Calculated properties

Ga₂Na₂O₂SSe (space group Pm), Pb at the Na position (PbNa) (4-fold site), 1 in 8 by DFT (PBEsol) -> total spin magnetic moment of the cell 0.993 μB, largest local spin magnetic moment μ_spin 0.228 μB
Rb2HgGeSe4 (space group I-4) by HSE06 hybrid DFT -> volume 33 Å^3/atom
SnCuY₃SeS₆ (space group P1), middle pair by PET-MAD-S 1.6 (machine-learned potential) -> binding energy E_b of the defect pair (negative for attraction) -0.023 eV
NiSrTeO₆ (space group P312) by HSE06 hybrid DFT -> computed minimum direct band gap 3.335 eV
PdBaGe₃ (space group I4mm) by r2SCAN+SOC -> volume 22 Å^3/atom
ZnCu₃Ca₂(101̄0) (space group P6₃/mmc), 4.6 Å film by HSE06 hybrid DFT (remark: doubtful: it includes the strain energy of another functional's geometry) -> E_surf 0.6 J/m2
Ni₅FeP (space group P4/mmm) by r2SCAN meta-GGA -> density of electronic states g(E) within roughly 0.4 eV on either side of the Fermi level 0.476 states/eV per atom, spin polarisation in the vicinity of the Fermi level -28.46 %, largest local spin magnetic moment μ_spin 3.411 μB
alpha-Li₂O by PBEsol0 -> computed largest energy gap near the Fermi level 7.264 eV, computed E_LUMO − E_HOMO 7.264 eV [lab value: band gap 8.0 eV]
Al₅CoIr₄(110) (space group P4/mmm), 8.4 Å film by HSE12s (remark: doubtful) -> largest local spin magnetic moment μ_spin 1.875 μB
TiZrHfS₆ (space group P3m1) by r2SCAN0 -> computed largest energy gap near the Fermi level 2.039 eV, computed E_LUMO − E_HOMO 2.039 eV
TiNb2Ru3 (space group P-3m1), (11-20) surface, 6.6 Å film by HSE12 -> computed electronic band gap 0.0 eV
PtTa₈ (space group Fmmm), W at the Ta position (WTa) (next to 8 Ta), 1 in 32 by SG4 (remark: doubtful: it includes the strain energy of another functional's geometry) -> substitution energy -0.2 eV
ordered Hf₀.₈Ti₀.₂S₀.₂Se₁.₈ (space group Cm), 2D slab, 2 layers by optB88-vdW -> IP 5.7 eV
HfV2O6 (space group C2/m), Fe substituting for V, 1 in 6 by EV93 -> computed E_LUMO − E_HOMO 0.000 eV
CoRh₂W, film with its surfaces parallel to the (100) planes, about 8 Å thick ({0001} on the underlying hexagonal axes), with Ir for the outermost Co by r2SCAN meta-GGA -> density of electronic states g(E) within roughly 0.2 eV on either side of the Fermi level 0.637 states/eV per atom, spin polarisation in the vicinity of the Fermi level -14.86 %, largest local spin magnetic moment μ_spin 1.642 μB
LiK₂Sb (space group Cmcm), Zn at the Li position (ZnLi), 1 in 8 by DFT (PBEsol) (remark: doubtful) -> total spin magnetic moment of the cell 0.500 μB, largest local spin magnetic moment μ_spin 0.036 μB
2H-AlCuO₂ by PBEsol+U -> computed minimum direct band gap 3.076 eV
Mg3CdZn2Te6 (space group Cm), neutral Cd-on-Mg antisite (site 3 of 3), 36-atom cell, from the pure elements by HSE06 hybrid DFT (remark: doubtful: it includes the strain energy of another functional's geometry) -> formation energy E_f 0.9 eV
PtSnSe₄ (space group P3̄m1), neutral Pt vacancy defect (VPt), 48-atom cell by HSE06+D3(BJ) -> computed largest energy gap near the Fermi level 0.273 eV, computed E_LUMO − E_HOMO 0.273 eV
SnHfGe₂O₈ (space group C2/m), S at the O position (SO) (next to 1 Ge, 1 Hf and 1 Sn), 1 in 24 by MACE-MPA-0+D3(BJ) (machine-learned potential) -> substitution energy 4.4 eV
Sc₄YN₅(100) (space group C2/m), 9.3 Å film by DFT (PBEsol) -> E_surf 3.0 J/m2
luzonite Cu₃AsS₄, Ga at the As position (GaAs), 1 in 5 by r2SCAN meta-GGA -> cell length a 5.254 Å, c-axis length 10.48 Å, average distance from the dopant site to its 4 nearest neighbors 2.283 Å, relative variation of the volume per atom -0.175 %
Ga₂NiCa(001) (space group Cmcm), 10.3 Å film by DFT (PBEsol) -> work function 4.1 eV
CuPd₇ (space group Fm3̄m), Co at the Cu position (CoCu), 1 in 4 by MS-B86bl -> spin polarisation in the vicinity of the Fermi level -18.36 %, largest local spin magnetic moment μ_spin 2.337 μB